InGaP₂(001) [zincblende (100)] grown on CaGeN₂(001) was studied in r2SCAN+rVV10 with HSE06 band edges, where its valence band offset of InGaP₂ with respect to CaGeN₂ equals 1.18 eV and its conduction band offset of InGaP₂ with respect to CaGeN₂ equals -1.05 eV.
Electrons in AsTeSe3 (P21/m) was studied in r2SCAN + spin-orbit coupling (remark: The undoped crystal's own electrons and holes change the coefficient by 10 μV/K or more up to 10²¹ per cm³ at 300 K, up to 10²¹ at 600 K and up to 10²¹ at 900 K, and the second set's often at heavier doping and lower temperature too. Those values, of which some even have their sign reversed, hang on the overlap, and on giving electrons and holes the same relaxation time. r2SCAN can close a real gap. HSE06 gives these bands no gap), where its S (900 K, doping 1e+19 cm⁻³) equals 3 μV K⁻¹, its S (900 K, doping 1e+20 cm⁻³) equals 3 μV K⁻¹ and its S (900 K, doping 1e+21 cm⁻³) equals 5 μV K⁻¹.
Within r²SCAN, Al₂ZnCuIr₂Zr₃ (Amm2) is found to have an iridium electric field gradient (Vzz) of 42.4 ×10²¹ V/m², an Ir quadrupolar asymmetry parameter ηQ of 0.07, an Ir NQCC (absolute value) of 837 MHz and a highest Ir NQR frequency of 419 MHz.
Substitutional Ti on the vanadium site (Ti_V) in α-V₂O₅ (Pmmn) was studied in r2SCAN+rVV10 with HSE06 band edges, where its classical barrier for electron capture by multiphonon emission at a center of charge 0 equals 0.14 eV.
Within r2SCAN+rVV10, NpK₃Sb₃Se₈ (R3̄m) is found to have a cohesive energy per atom of 3.47 eV atom⁻¹ and a theoretical density of 4.88 g/cm³.
Ti on Al's site in BaAl4O7 (Pmn21) (site 4b at 0.12 0.68 0.48, in the growth that favours it most) was studied in r2SCAN with HSE06 band edges, where its energy of defect formation with the Fermi level at the gap centre equals -0.67 eV.
Pt₆Ba₂BSb (R3̄m) was studied in r²SCAN, where its platinum electric field gradient (Vzz) equals -14.0 ×10²¹ V/m² and its Pt quadrupolar asymmetry parameter ηQ equals 0.24.
CuCaSrO₃ (C2/m) was studied in r2SCAN shifted to the HSE06 gap, where its Abbe number (νd) equals 11.
Sc5Fe2Au (I4/mcm) was studied in r2SCAN + spin-orbit coupling, where its magnetic anisotropy constant K equals -2.32 MJ/m³ and its E_MAE equals -1.2 meV per magnetic atom.
Within r²SCAN, 193Ir Mössbauer spectroscopy of IrY₂O₆ (P4₂/mnm) is found to have a quadrupole splitting ΔEQ of Ir of -0.74 mm/s and an iridium electric field gradient (Vzz) of -4.76 ×10²¹ V/m².
Within r2SCAN+rVV10, Zn₂HgSe₃ (Cc) is found to have a mercury electric field gradient (Vzz) of 3.11 ×10²¹ V/m², a Hg quadrupolar asymmetry parameter ηQ of 0.51, a Hg NQCC (absolute value) of 29.1 MHz and a highest Hg NQR frequency of 15.2 MHz.
193Ir Mössbauer spectroscopy of CuIr₂Y₂ (Immm) was studied in r²SCAN, where its quadrupole splitting ΔEQ of Ir equals -5.67 mm/s, its iridium electric field gradient (Vzz) equals -33.7 ×10²¹ V/m² and its Ir quadrupolar asymmetry parameter ηQ equals 0.76.
Within r²SCAN, 193Ir Mössbauer spectroscopy of Pt₄IrLa₇ (Cm) is found to have a quadrupole splitting ΔEQ of Ir of -0.35 mm/s, an iridium electric field gradient (Vzz) of -2.19 ×10²¹ V/m² and an Ir quadrupolar asymmetry parameter ηQ of 0.39.
Interstitial O (Oᵢ) in perovskite SnCaO₃ (in the growth that favours it most) was studied in r2SCAN with HSE06 band edges, where its defect formation energy of the +2 charge state for EF at the valence band edge equals 1.08 eV.
Within r²SCAN, AuKAt₄O₁₂ (C2) is found to have an Au NQCC (absolute value) of 217 MHz and a highest Au NQR frequency of 109 MHz.
Within r²SCAN, Mn₅TaTi₄ (P4/mmm) is found to have a magnon energy bandwidth of 534 meV.
Pd₂FeLa₈ (C2/m) was studied in r²SCAN, where its avg. Bader vol. (La) equals 34.5 Å3, its avg. Bader vol. (Fe) equals 23.7 Å3 and its avg. Bader vol. (Pd) equals 30.5 Å3.
CoF₃ (P3₁21) was studied in r2SCAN+U, where its average volume per atom equals 13.8 A^3/atom. In the lab, CoF3 (R-3c) shows a volume of 12.09 Å³/atom (diffraction).
Y3Au2Al7 (R-3m) was studied in r²SCAN, where its gold electric field gradient (Vzz) equals -13.2 ×10²¹ V/m², its Au quadrupolar asymmetry parameter ηQ equals 0.00, its Au NQCC (absolute value) equals 175 MHz and its highest Au NQR frequency equals 87.6 MHz.
Within r²SCAN, Sn₃Pt₂NiSc₃ (P6̄2m) is found to have a platinum electric field gradient (Vzz) of 20.8 ×10²¹ V/m² and a Pt quadrupolar asymmetry parameter ηQ of 0.00.
CB electrons in HfGeTe (P4/nmm) was studied in r2SCAN + spin-orbit coupling (remark: The undoped crystal's own electrons and holes change the coefficient by 10 μV/K or more up to 10²¹ per cm³ at 300 K, up to 10²¹ at 600 K and up to 10²¹ at 900 K, and the second set's often at heavier doping and lower temperature too. Those values, of which some even have their sign reversed, hang on the overlap, and on giving electrons and holes the same relaxation time. r2SCAN can close a real gap. HSE06 gives these bands no gap), where its S (900 K, doping 1e+18 cm⁻³) equals 4 μV K⁻¹, its S (900 K, doping 1e+19 cm⁻³) equals 4 μV K⁻¹, its S (900 K, doping 1e+20 cm⁻³) equals 4 μV K⁻¹ and its S (900 K, doping 1e+21 cm⁻³) equals 6 μV K⁻¹.
Within r2SCAN + spin-orbit coupling, foordite Nb₂SnO₆ is found to have an electrical conductivity per relaxation time σ/τ of the undoped material at 900 K of 8.3e-05 ×10¹⁸ per Ω m s.
Within DD-RSH-CAM, substitutional N on the S site (NS) in TbSF (P4/nmm) (remark: 4f levels left out) is found to have a double donor level (+2/+1) above Ev of 0.98 eV, a double donor level (+2/+1) below Ec of 1.66 eV, a transition level (+1/-1) above Ev of 1.23 eV and a transition level (+1/-1) below Ec of 1.41 eV.
MgSr₂As₂ (Cmc2₁) was studied in r2SCAN+rVV10 and r2SCAN, where its hole polaron effective mass equals 1.0 mₑ.
Within r²SCAN, CaSe2O5 (Pbcn) (at 300 K) is found to have a κL of 1.1 W/m·K, a lattice thermal conductivity without isotope scattering of 1.1 W/m·K, a κL at 100 nm grain size of 0.97 W/m·K, a lattice thermal diffusivity of 0.54 mm²/s and a heat-capacity-weighted anharmonic linewidth-to-frequency ratio in percent of 3.9.
PtLa₂Si (Amm2) was studied in r²SCAN, where its platinum electric field gradient (Vzz) equals 36.9 ×10²¹ V/m² and its Pt quadrupolar asymmetry parameter ηQ equals 0.15.
InRh₂Ta₂Sb (I4̄2d) was studied in HSE06 + spin-orbit coupling, where its undoped thermopower at 600 K with ∇T along a equals 6 μV K⁻¹.
Within r2SCAN+rVV10, SnCdCuAgSe₄ (I4̄) is found to have a per-axis rms displacement of Ag atoms from equilibrium at 0 K of 0.056 Å, a per-axis rms displacement of Cu atoms from equilibrium at 0 K of 0.057 Å, a per-axis rms displacement of Cd atoms from equilibrium at 0 K of 0.049 Å, a per-axis rms displacement of Sn atoms from equilibrium at 0 K of 0.041 Å and a per-axis rms displacement of Se atoms from equilibrium at 0 K of 0.046 Å.
The 193Ir Mössbauer spectrum of YIrCuGe2 (I-4m2) was studied in r²SCAN, where its quadrupole splitting ΔEQ of Ir equals -1.81 mm/s, its iridium electric field gradient (Vzz) equals -11.8 ×10²¹ V/m² and its Ir quadrupolar asymmetry parameter ηQ equals 0.00.
197Au Mössbauer spectroscopy of Au₂AgPdMg₄ (R3̄m) was studied in r²SCAN, where its quadrupole splitting ΔEQ of Au equals -0.02 mm/s, its gold electric field gradient (Vzz) equals -0.172 ×10²¹ V/m² and its Au quadrupolar asymmetry parameter ηQ equals 0.00.
Within r2SCAN+rVV10, Zr₂HgBr₄ (C2/m) is found to have a mercury electric field gradient (Vzz) of -6.55 ×10²¹ V/m², a Hg quadrupolar asymmetry parameter ηQ of 0.72, a Hg NQCC (absolute value) of 61.3 MHz and a highest Hg NQR frequency of 33.2 MHz.
P-type carriers in In₂SrN₂ (P6₃/mmc) was studied in HSE06 + spin-orbit coupling, where its S (900 K, doping 1e+21 cm⁻³) equals 112 μV K⁻¹.